Formula & Space group & Case & Method & Remark & Result & lab value \\
\hline
MnP-type molybdenum monoarsenide & No. 62 & +1.5% [010] uniaxial strain, lateral dimensions fixed & vdW-DF3-opt1 & - & calculated band-gap energy 0.00 eV & - \\
B-type scandium oxide & No. 12 & at 1.5 gigapascals & DFT-PBEsol & - & mean atomic volume 10.8 Å^3/atom & Sc2O3 (Ia-3) at ambient pressure: volume 11.96 Å³/atom (diffraction) \\
SrSiF6 & R-3 & - & hybrid DFT (HSE06) & doubtful: it relaxed to a cell whose proportions differ from the given one's by over 8% & formation enthalpy -3.67 eV/atom & - \\
PbCa$_{2}$Br$_{6}$ & No. 162 & - & vdW-DF3-opt2 & - & polycrystalline shear modulus in the Voigt-Reuss-Hill approximation 8.25 GPa; Young's modulus (Voigt–Reuss–Hill average) 21.15 GPa; C11 37.92 GPa; C12 11.18 GPa; C13 9.30 GPa & - \\
ZrCrSe4 & P2/m & - & rev-vdW-DF2 & - & formation enthalpy -0.86 eV/atom & - \\
Co$_{2}$Pt$_{2}$GeSi$_{3}$ & No. 6 & - & DFT (LDA) & - & calculated band-gap energy 0.00 eV & - \\
PtLaBa & No. 129 & - & hybrid DFT (HSE06) & - & calculated band-gap energy 0.00 eV & - \\
Ag$_{2}$Fe & No. 62 & fixed FePd$_{2}$ cell & DFT (LDA) & - & magnetic moment per atom 0.86 μB per atom & - \\
Ni$_{9}$Mn$_{2}$Hf & No. 123 & - & hybrid DFT (HSE06) & - & calculated band-gap energy 0.00 eV & - \\
IrZnH$_{6}$ & No. 148 & - & SevenNet-l3i5 (machine-learned potential) & doubtful: it relaxed to a cell whose proportions differ from the given one's by over 8% & bulk modulus B$_{0}$ 29 GPa & - \\
Pd$_{5}$Eu & No. 191 & +1% biaxial (0001) strain at constant perpendicular cell length & DFT-PBEsol & - & average nearest-neighbor distance ⟨d$_{NN}$⟩ 2.741 Å; minimum first-shell coordination distance d$_{min}$ of Pd 2.670 Å; maximum distance from Pd to its first-shell neighbors 2.678 Å & - \\
Ti2Nb3Ru5 & P4/mmm & at 5 GPa & DFT (r2SCAN) & - & calculated band-gap energy 0.00 eV & - \\
GaRhZr & No. 187 & - & DFT-PBEsol & - & lowest zone-centre optic mode frequency (negative when imaginary) 92.40 cm^-1 & - \\
Pb$_{2}$CaSe$_{3}$ & No. 139 & - & hybrid DFT (HSE06) & - & calculated band-gap energy 1.41 eV & - \\
Al$_{4}$Ga$_{2}$N$_{3}$P$_{3}$ & No. 8 & +2% equibiaxial strain in (100) & DFT-PBEsol & - & strain energy E$_{s}$ 8.582 meV per atom; mean in-plane stress (negative in compression) 4.559 GPa & - \\
C$_{20}$H$_{19}$NO$_{4}$ & No. 2 & -1.2% equibiaxial strain in (010) & rVV10 & - & maximum distance from N to its first-shell neighbors 1.029 Å; strain perpendicular to the (010) plane 1.387 % & - \\
Ge2Bi2S5 & P3m1 & P3m1 order with 43% unlike pairs & hybrid DFT (HSE06) & - & calculated band-gap energy 0.60 eV & - \\
GaNiSc$_{2}$O$_{6}$ & No. 146 & - & CHGNet 0.3.0 (machine-learned potential) & - & C44 43.04 GPa; ν$_{VRH}$ 0.292; aggregate compressional wave velocity V$_{P}$ 5.742 km/s; transverse sound velocity v$_{t}$ of the polycrystalline aggregate 3.110 km/s; Debye characteristic temperature from elastic data 466.2 K & - \\
Mn5In & Cmmm & -2% uniaxial strain along [010] & MACE-MPA-0 (machine-learned potential) & - & strain energy E$_{s}$ 1.319 meV per atom; uniaxial stress (+ tensile, − compressive) -1.531 GPa & - \\
ZnHgBeS$_{3}$ & No. 44 & - & DFT (LDA) & doubtful: it includes the strain energy of another functional's geometry & formation enthalpy -0.71 eV/atom & - \\
LuNaTe$_{2}$ & No. 194 & - & DFT-PBEsol & - & static dielectric constant κ 16.2 & - \\
AlSc$_{2}$YC & No. 123 & - & DFT-PBEsol & - & lowest zone-centre optic mode frequency (negative when imaginary) 137.3 cm^-1 & - \\
GaSnF$_{5}$ & No. 15 & - & hybrid DFT (HSE06) & - & strong optical absorption onset E$_{onset}$ at 10 μm⁻¹ 5.307 eV; optical reflectivity at a wavelength of 589 nm 6.550 %; real part of the complex refractive index at 589 nm 1.688; absorption index k at 589 nm 0.000; real part of the complex refractive index at 193 nm 1.396; absorption index k at 193 nm 0.536 & - \\
CrSrF$_{6}$ & No. 225 & - & PET-OMat-S (machine-learned potential) & - & polycrystalline shear modulus in the Voigt-Reuss-Hill approximation 18.66 GPa; Young's modulus (Voigt–Reuss–Hill average) 49.73 GPa; C11 128.0 GPa; C12 10.08 GPa; C44 6.37 GPa; ν$_{VRH}$ 0.332 & - \\